DFT results

As measured, SiO2 (Cc) has a volume of 14.74 Å³/atom (diffraction). When SiO2 (space group Cc, No. 9) is calculated with PET-MAD-S 1.6 (machine-learned potential), the average volume per atom is 15.0 Å³/atom.
When SnGeSb4Se8 (space group Cm, No. 8) (+3% biaxial strain in the (010) plane) is calculated with r2SCAN meta-GGA, the E(ε) − E(0) is 6.681 meV/atom and the average of the two in-plane principal stresses (tension taken as positive) is 1.150 GPa.
In experiments on CdS (hexagonal, P63mc), the band gap is 2.42 eV. When CdS (space group P6_3/mmc, No. 194) is calculated with GGA-PBE, the calculated direct band gap is 0.545 eV.
We ran rev-vdW-DF2 on PbSi3C2Ge2 (space group P3m1, No. 156) and found that its enthalpy of formation is 0.21 eV/atom.
We ran HSE06 hybrid DFT on 2H-CuInO2 (space group P63/mmc) (+1% uniaxial strain along [0001]) and found that its calculated direct band gap is 2.591 eV.
We ran rev-vdW-DF2 on SnMo3SeTe7 (space group P3m1, No. 156) and found that its enthalpy of formation is -0.20 eV/atom.
When Pb6PAs3 (space group R-3m, No. 166) (+1% biaxial strain in the (0001) plane) is calculated with GGA-PBEsol, the average volume per atom is 32.4 Å³/atom.
We ran GGA-PBE on In2PAs (space group P-4m2) (+3% biaxial strain in the (001) plane, other dimensions held) and found that its average nearest-neighbor distance ⟨d_NN⟩ is 2.667 angstrom, its minimum first-shell distance around In is 2.652 angstrom and its longest In–neighbour distance in the first coordination sphere is 2.711 angstrom.
When Pb3ZrTi2O9 (space group Pmm2, No. 25) (+3% biaxial strain in the (100) plane, other dimensions held) is calculated with DFT-LDA, the average nearest-neighbor distance ⟨d_NN⟩ is 2.021 angstrom, the minimum first-shell distance around Ti is 1.747 angstrom and the longest Ti–neighbour distance in the first coordination sphere is 2.008 angstrom.
We ran PET-MAD-S 1.6+D3(BJ) (machine-learned potential) on YSc2InN4 (space group R3m, No. 160) and found that its average volume per atom is 12.3 Å³/atom.
We ran revPBE on SrSnS3 (space group Amm2) (at 4.5 GPa) and found that its average volume per atom is 24.2 Å³/atom.
We ran r2SCAN+rVV10 on Pb2CuTeO6 (space group I4/m, No. 87) (remark: doubtful: the cell is unstable against strain in DFT) and found that its C11 is 260.3 GPa, its C12 is 104.2 GPa, its C13 is 105.2 GPa, its C33 is 143.3 GPa and its C44 is -13.27 GPa.
When TaZrCN (space group P3m1, No. 156) is calculated with PET-OMat-S (machine-learned potential), the average volume per atom is 12.1 Å³/atom.
We ran SCAN on InB3N2As2 (space group P3m1, No. 156) (on the lattice of GaB3N2As2) and found that its mean density of states in a window of roughly ±0.2 eV centred on E_F is 0.152 states/eV per atom.
When WMo2VS8 (space group Imm2, No. 44) (-1.2% biaxial strain in the (010) plane) is calculated with DFT-LDA, the mean density of states in a window of roughly ±0.4 eV centred on E_F is 0.275 states/eV per atom, the E(ε) − E(0) is 4.485 meV/atom and the average of the two in-plane principal stresses (tension taken as positive) is -3.670 GPa.
When CdNiO2 (space group R-3m, No. 166) is calculated with GGA-PBE, the volumetric mass density is 7.468 g/cm³, the average nearest-neighbor distance ⟨d_NN⟩ is 2.195 angstrom, the a is 3.168 angstrom, the length of lattice vector c is 15.59 angstrom and the ⟨d_NN⟩ (Cd site, 6-fold coordination) is 2.356 angstrom.
When ScPb2TaO6 (space group Pmm2, No. 25) is calculated with GGA-PBEsol (remark: doubtful), the direction-averaged hole mass m_h (harmonic mean) is 0.576 m0.
In the lab, BaSrTi2O6 (alloy, Pm-3m) shows a smallest direct gap of 3.96 eV (film, optical transmittance). We ran GGA-PBEsol on BaSrTi2O6 (space group Cm, No. 8) (+0.8% biaxial strain in the (010) plane) and found that its calculated direct band gap is 2.467 eV.
We ran RPBE on BaSrF4 (space group P4/nmm, No. 129) (+1% biaxial strain in the (001) plane) and found that its calculated direct band gap is 7.203 eV.
When SnGeSi2O8 (space group P1) (+1% biaxial strain in the (001) plane) is calculated with GGA-PBE, the longest Sn–neighbour distance in the first coordination sphere is 1.975 angstrom and the strain component in the direction normal to (001) is -0.238 %.
We ran WC on MnFeCo2 (space group I-4m2) (on the lattice of MnFePt2) and found that its calculated band-gap energy is 0.00 eV.
When AlB3As4 (space group Amm2, No. 38) is calculated with DFT-LDA (remark: doubtful: the gap is so narrow that the bands may be inverted), the electron effective mass is 0.26 m0.
We ran GGA-PBE on LaF3 (space group Pnma, No. 62) (-1% uniaxial strain along [100]) and found that its longest La–neighbour distance in the first coordination sphere is 2.584 angstrom and its mean lateral strain ε_lat is 0.450 %.
We ran GGA-PBEsol on Hf3ZrO8 (space group P1) (+3% shear strain between [010] and [001]) and found that its electron effective mass is 1.36 m0.
We ran PET-MAD-S 1.6 (machine-learned potential) on rock-salt ScN (+1.2% uniaxial strain along [110]) and found that its lowest optical phonon frequency at Γ (imaginary shown as negative) is 348.1 cm⁻¹.
We ran r2SCAN meta-GGA on CdHg4S5 (space group I-4m2, No. 119) and found that its lowest optical phonon frequency at Γ (imaginary shown as negative) is 19.40 cm⁻¹.
We ran DFT-LDA on YSc4N5 (space group C2/m, No. 12) (-2% biaxial strain in the (001) plane) and found that its E(ε) − E(0) is 14.20 meV/atom and its average of the two in-plane principal stresses (tension taken as positive) is -10.32 GPa.
When a sheet of ZrSnN2Cl2 (-2% biaxial strain in its plane) is calculated with HSE06@PBE, the ionization energy is 7.70 eV.
We ran GGA-PBEsol on NaLiGa8 (space group C2/m, No. 12) and found that its average volume per atom is 19.3 Å³/atom.
We ran DFT-LDA on FeSbS4 (space group Cm, No. 8) (+4.5% shear strain between [010] and [001]) and found that its net magnetization is 0.00 μB/atom.
We ran rSCAN on a sheet of PtO2 (+1.6% biaxial strain in its plane) and found that its conduction band minimum below the vacuum level is 5.51 eV.
When PbSrNb2O6 (space group P4/mmm, No. 123) is calculated with WC, the mean density of states in a window of roughly ±0.2 eV centred on E_F is 0.310 states/eV per atom.